DFT results

Bi₂O₂Se (space group I4/mmm, tetragonal), at 7.5 GPa | PET-OMAD-S (machine-learned potential) | directionally averaged lattice thermal conductivity κ_L at room temperature: 5.822 W/mK | κ_L (⊥ c, 300 K): 7.023 W/mK | c-axis lattice thermal conductivity at room temperature: 3.420 W/mK | orientation-averaged phonon thermal conductivity at room temperature for isotopically pure material: 5.926 W/mK; vs experiment: Bi2O2Se (I4/mmm) at ambient pressure: thermal conductivity = 1 W/(m K) (polycrystal, 295 K, measured total); Bi2O2Se (I4/mmm) at ambient pressure: thermal conductivity = 1.74 W/(m K) (single crystal, in the basal plane, 300 K, frequency-domain thermoreflectance), thermal conductivity = 0.92 W/(m K) (single crystal, along c, 300 K, frequency-domain thermoreflectance)
ordered Cd₀.₅Hg₀.₅Te (space group P-4m2, tetragonal), (3+3) SL | r2SCAN meta-GGA | directionally averaged lattice thermal conductivity κ_L at room temperature: 1.055 W/mK | κ_L (⊥ c, 300 K): 1.121 W/mK | orientation-averaged phonon thermal conductivity at room temperature for isotopically pure material: 1.059 W/mK
B₄PAsSb₂ (space group Pmm2, orthorhombic), at 12 GPa | PET-OMat-S (machine-learned potential) | directionally averaged lattice thermal conductivity κ_L at room temperature: 180.4 W/mK | orientation-averaged phonon thermal conductivity at room temperature for isotopically pure material: 210.1 W/mK
NaInS₂ (sodium indium sulfide) (space group R-3m, rhombohedral) | PET-OMAD-S (machine-learned potential) | directionally averaged lattice thermal conductivity κ_L at room temperature: 2.591 W/mK | κ_L (⊥ c, 300 K): 3.049 W/mK | c-axis lattice thermal conductivity at room temperature: 1.675 W/mK | orientation-averaged phonon thermal conductivity at room temperature for isotopically pure material: 2.594 W/mK
Y₂O₂Te (space group I4/mmm, tetragonal), at 5 GPa | PET-MAD-S 1.6 (machine-learned potential) | directionally averaged lattice thermal conductivity κ_L at room temperature: 16.82 W/mK | κ_L (⊥ c, 300 K): 20.43 W/mK | c-axis lattice thermal conductivity at room temperature: 9.575 W/mK | orientation-averaged phonon thermal conductivity at room temperature for isotopically pure material: 17.41 W/mK
Ge₃Si₄ (space group R3m, rhombohedral) | PET-OMat-S (machine-learned potential) | directionally averaged lattice thermal conductivity κ_L at room temperature: 38.60 W/mK | κ_L (⊥ c, 300 K): 46.59 W/mK | c-axis lattice thermal conductivity at room temperature: 22.62 W/mK | orientation-averaged phonon thermal conductivity at room temperature for isotopically pure material: 44.28 W/mK
GaAl4Sb5 (space group Imm2) | PET-MAD-S 1.6 (machine-learned potential) | directionally averaged lattice thermal conductivity κ_L at room temperature: 31.22 W/mK | orientation-averaged phonon thermal conductivity at room temperature for isotopically pure material: 31.74 W/mK
AlSb (aluminum antimonide) (space group F-43m, cubic), at 1 GPa | PET-OMAD-S (machine-learned potential) | directionally averaged lattice thermal conductivity κ_L at room temperature: 43.66 W/mK | orientation-averaged phonon thermal conductivity at room temperature for isotopically pure material: 44.54 W/mK; vs experiment: AlSb (F-43m) at ambient pressure: thermal conductivity = 0.56 W/(cm K)